Measurements on Si0.75Ge0.25 (diamond-type random alloy, Fd-3m) find a highest zone-centre phonon of 502 cm⁻¹ (film, 300 K, Raman scattering). GFN1-xTB (tight binding) gives GeSi3 (space group No. 160) (-2% (0001) biaxial strain) (remark: without LO-TO splitting) a top optical phonon of 471 cm⁻¹.
GGA-PBE predicts that Mg2ZrTiO6 (space group No. 87) (remark: without LO-TO splitting) has a top optical phonon of 866 cm⁻¹.
GGA-PBEsol predicts that Pt3N (space group No. 182) (remark: without LO-TO splitting) has a top optical phonon of 377 cm⁻¹.
MACE-MPA-0 (machine-learned potential) predicts that PbHg2STe2 (space group P3m1) (remark: without LO-TO splitting) has a top optical phonon of 171 cm⁻¹.
GGA-PBE predicts that L10 AuAg (space group No. 123) ((100) plane strained biaxially by +1%, remaining dimensions unchanged) (remark: without LO-TO splitting) has a top optical phonon of 137 cm⁻¹.
GGA-PBEsol gives K2S3 (space group Cmc21) (remark: without LO-TO splitting) a top optical phonon of 448 cm⁻¹.
GGA-PBE predicts that GeSnO4 (space group No. 65) (remark: without LO-TO splitting) has a top optical phonon of 744 cm⁻¹.
PET-OMat-S (machine-learned potential) predicts that LiScCoH5 (space group P4/nmm) (+3% biaxial strain in the (001) plane) (remark: without LO-TO splitting) has a top optical phonon of 1736 cm⁻¹.
Measurements on unstrained Te (P3221) find a highest zone-centre phonon of 141 cm⁻¹ (Raman at room temperature). PBEsol+D3 predicts that trigonal Te (space group P3221) (+1.6% uniaxial strain along [11-20]) (remark: without LO-TO splitting) has a top optical phonon of 131 cm⁻¹.
GGA-PBEsol predicts that a nanosheet of Ge2PBr (ε_biax = -2% in plane) (remark: without LO-TO splitting) has a top optical phonon of 376 cm⁻¹.
GGA-PBE gives SnSb (space group P4/mmm) (+0.75% uniaxial strain along [110]) (remark: without LO-TO splitting) a top optical phonon of 104 cm⁻¹.
In the lab, GaAs (P63mc) shows a highest zone-centre phonon of 267 cm⁻¹ (nanostructure, Raman scattering at room temperature). MACE-MPA-0 (machine-learned potential) gives wurtzite GaAs (-1.5% (0001) biaxial strain) (remark: without LO-TO splitting) a top optical phonon of 254 cm⁻¹.